First-principles data

| Compound | Symmetry | Case | Theory | Remark | Result | experiment |
|---|---|---|---|---|---|---|
| K6MnSe4 | P63mc | spins alternating (0001) planes | PBEsol | - | volume per atom 32 Å^3/atom | K6MnSe4 (P63mc): volume 32.69 Å³/atom (diffraction) |
| AlBP2 | P3m1 | on the lattice of GaBP2 | PBEsol | - | ⟨dNN⟩ 2.069 Å; average nearest-neighbor distance at the 4-coordinate Al site 2.276 Å | - |
| BaPO3 | P21/c | - | PBEsol | - | volume per atom 17 Å^3/atom | - |
| HfTaTi2Si4 | Pmmm | at 6 GPa | optB88-vdW | - | mean density of states in a window of roughly ±0.2 eV centred on EF 0.524 states/eV per atom | - |
| LaScSi2O7 | C2 | - | PBEsol | doubtful | mh* (harmonic average over directions) 1.971 m_e | - |
| tungsten telluride (WTe2) | - | ultrathin sheet, -0.75% biaxial strain in its plane | PBEsol | - | electron work function 4.4 eV | - |
| SnSbF | P-6m2 | at 8 GPa | LDA | - | mean density of states in a window of roughly ±0.2 eV centred on EF 0.406 states/eV per atom; mean magnitude of the group velocity on the Fermi surface 7.846 10⁵ m/s | - |
| indium(III) phosphide (InP) | - | - | HSE06@PBE | - | computed energy band gap 1.1 eV | band gap 1.35 eV (sphalerite, at Γ) |